trigonal silver fulminate (AgCNO) (space group R-3); r²SCAN; atomic volume: 16.6 A^3/atom [expt.: volume 16.27 Å³/atom (diffraction)]
FeCuZn4 (space group Cmmm); r²SCAN; atomic volume: 13.1 A^3/atom
BaZnS2O8 (space group P-3); r²SCAN; atomic volume: 13.3 A^3/atom
MoSnMgO6 (space group P4_2nm); r²SCAN; atomic volume: 11.3 A^3/atom
FeBr2 (space group Ibam); r2SCAN+U+rVV10; atomic volume: 29.2 A^3/atom [expt.: FeBr2 (P-3m1): volume 25.63 Å³/atom (293 K, diffraction)]
Ca8AsP3Br4 (space group R-3m); r2SCAN+rVV10; atomic volume: 26.9 A^3/atom
Ra2UTiO6 (space group I4/mmm); r2SCAN+U; atomic volume: 15.5 A^3/atom
Th6BS5 (space group C2/m); r²SCAN; atomic volume: 23.4 A^3/atom
ordered CaMg1.5Zn0.5 (space group P6_3/mmc); r²SCAN; atomic volume: 25.7 A^3/atom
WLaON2 (space group P2_1/c); r²SCAN; atomic volume: 12.7 A^3/atom
Ca2Pt4Ge3P (space group P-4m2); r²SCAN; atomic volume: 18.6 A^3/atom
MoSr3N4 (space group Pbca); r²SCAN; atomic volume: 18.5 A^3/atom [expt.: volume 18.28 Å³/atom (diffraction)]
Ga5Sc4La (space group P4/mmm); r²SCAN; atomic volume: 20.1 A^3/atom
InBa3As3 (space group Cmce); r2SCAN+rVV10; atomic volume: 34.2 A^3/atom [expt.: InBa3As3 (Pnma): volume 32.86 Å³/atom (diffraction)]
BiTi2Sb (space group Pbcm); r²SCAN; atomic volume: 23.0 A^3/atom
ordered RaTe0.2S0.8 (space group C2/m); r2SCAN+rVV10; atomic volume: 37.8 A^3/atom
WV2Ta3 (space group Cmmm); r²SCAN; atomic volume: 16.4 A^3/atom
Al3Ni4Ge (space group R3); r²SCAN; atomic volume: 12.1 A^3/atom
Bi3Sr10Sb3 (space group P-62m); r2SCAN+rVV10; atomic volume: 37.0 A^3/atom
Au5Ag4 (space group I4/mmm); r²SCAN; atomic volume: 17.4 A^3/atom
InBa2AsSe5 (space group Cmc2_1); r2SCAN+rVV10; atomic volume: 28.9 A^3/atom
CdCa9O10 (space group C2/m); r²SCAN; atomic volume: 13.7 A^3/atom
CoMnNbHf (space group F-43m); r²SCAN; atomic volume: 15.0 A^3/atom
β-BiB3O6 (space group P21/c); r²SCAN; atomic volume: 10.4 A^3/atom [expt.: BiB3O6 (C2): volume 11.13 Å³/atom (diffraction)]